Formula, Space group, System, measured, Functional, Remark, Result
In3GaSe4, Pm, "sheet, 2 layers", -, PBE+D3(BJ), -, hole effective mass (harmonic mean over directions) 2.106 m_e
orthorhombic ordered MnGa₀.₅Al₀.₅ (110), Pmmm, 13.0 Å film, -, r2SCAN, -, calculated Eg 0.0 eV
orthorhombic Cl₂Cu₂P₂W, Fmm2, "sheet, 4 layers", -, rev-vdW-DF2, doubtful, electron work function 4.0 eV
Al3GaO6, Cm, -, -, PBE, doubtful: it includes the strain energy of another functional's geometry, enthalpy of formation -2.6 eV per atom
monoclinic NP₃W₂, Cm, -, -, r2SCAN, -, mean atomic volume 15 Å^3/atom
TiGeSi, C2/c, "(001) surface, 10.9 Å film", -, r2SCAN, -, mean density of states in a window of roughly ±0.2 eV centred on EF 0.624 states/eV per atom
monoclinic In₂O₃ (100), C2/m, 11.6 Å film, In2O3 (Ia-3): ionisation energy 8.15 eV, r2SCAN, -, ionization energy 6.5 eV
orthorhombic GePdPtSi, Pmn2₁, -, -, PBEsol, -, mean density of states in a window of roughly ±0.2 eV centred on EF 0.255 states/eV per atom
tetragonal Cr₂N₂NbW (100), P4/nmm, 7.5 Å film, -, SevenNet-l3i5 (machine-learned potential), -, surface energy 2.5 J m⁻²
rhombohedral CGePbSi (112̄0), R3m, 5.8 Å film, -, PBE, -, electron work function 4.5 eV
monoclinic GeO₈Si₂Sn, Pm, "neutral O vacancy (site 7 of 8), 48-atom cell, from the pure elements", -, r2SCAN, -, defect formation enthalpy ΔHf 3.7 eV
hexagonal Gd₂O₃ (0001), P3̄m1, 5.8 Å film, -, LDA, -, mean NN distance 2.283 Å; separation of the film's two opposite outermost atomic planes 4.097 Å; minimum nearest-neighbour distance 2.215 Å
monoclinic Cu₂NbRu₅Ta₆, Pm, -, -, PBEsol, -, mean density of states in a window of roughly ±0.4 eV centred on EF 0.642 states/eV per atom
cubic Sn₃Te₄Zn, Pm3̄m, -, -, PBEsol, -, bulk modulus K 50 GPa
α-quartz O₂Si (0001), P3₁21, 7.4 Å film, O2Si (phase not stated): electron affinity 0.9 eV, PBEsol, -, conduction band minimum below the vacuum level 4.8 eV
fluorite CdF2, Fm-3m, "(110) surface, 5.6 Å film", "CdF2 (Fm-3m): ionisation energy 11.7 eV (photoemission threshold, Ar-sputtered and annealed surface, UPS)", optB86b-vdW, -, ionization energy 7.2 eV
trigonal ordered Mg₀.₅Zn₀.₅O, P3m1, "neutral Mg vacancy (site 3 of 3), 36-atom cell", -, PBEsol, "doubtful: the moment doesn't fit the electron count, so bands are partly filled on this k-mesh", cell spin magnetic moment 1.805 μ_B; largest atomic spin magnetic moment 0.291 μ_B
Ti2NbSnS8, P-1, -, -, LDA, doubtful: it includes the strain energy of another functional's geometry, enthalpy of mixing ΔH_mix from the C2/m end members TiSnS₄ and TiNbS₄ 33.43 meV/atom
orthorhombic Ge₂NiPd (100), Pmn2₁, 7.0 Å film, -, PBE, doubtful: it includes the strain energy of another functional's geometry, surface energy 1.2 J m⁻²
ZrGeO4, Cmmm, "(010) surface, 6.7 Å film", -, r2SCAN, -, ionization energy 7.8 eV
Li3In2, R-3m, -, -, PBE, -, calculated Eg 0.0 eV
orthorhombic Cu₂Ni, Immm, -, -, LDA, doubtful, mean density of states in a window of roughly ±0.4 eV centred on EF 0.777 states/eV per atom
trigonal Si₅Sn (112̄0), P3m1, "7.9 Å film, hydrogen-capped", -, PBEsol, -, ionization energy 4.7 eV
B3 OZn, -, -, "OZn (wurtzite, P63mc): formation enthalpy -350.5 kJ/mol (298.15 K)", LDA, doubtful: it includes the strain energy of another functional's geometry, enthalpy of formation -1.7 eV per atom
Si2CO6, C2, "N substituting for C, 1 in 4", -, HSE06@PBE, -, calculated HOMO-LUMO gap 2.788 eV; largest atomic spin magnetic moment 0.186 μ_B
hexagonal CrGe₃La, P6₃/mmc, -, "ordered moment 1.22 μB (hexagonal BaNiO3-type, for Cr, neutron diffraction)", WC, -, mean density of states in a window of roughly ±0.4 eV centred on EF 0.389 states/eV per atom; spin polarization near EF -17.75 %; largest atomic spin magnetic moment 1.321 μ_B
cubic CNb (110), F4̄3m, 10.3 Å film, CNb (Fm-3m): mean surface energy 2.35 J/m², SevenNet-0 (machine-learned potential), -, surface energy 1.8 J m⁻²
Mg2Co3Ni3C2, P-4m2, -, -, PBEsol, -, mean density of states in a window of roughly ±0.4 eV centred on EF 0.740 states/eV per atom
rhombohedral AlGa₂In₂N₅, R3m, "neutral Ga vacancy (site 2 of 2), 40-atom cell, from the pure elements", -, LDA, -, defect formation enthalpy ΔHf 5.1 eV
monoclinic Al₃As₂Sb, Cm, "Te dopant on a Sb site, 1 in 5", -, PBEsol, -, a-axis lattice constant 7.134 Å; b lattice parameter 12.38 Å; c 4.138 Å; average distance from the impurity site to the 4 nearest atoms 2.727 Å; relative change in mean atomic volume -0.153 %
tetragonal ordered LaMg₀.₅Zn₀.₅, P4/mmm, -, -, r2SCAN, -, calculated Eg 0.0 eV
α-O₈V₂Zn₃, -, "Ga dopant on a Zn site (site 1 of 2), 1 in 6", -, PBE, -, cell spin magnetic moment 1 μ_B; largest atomic spin magnetic moment 0.271 μ_B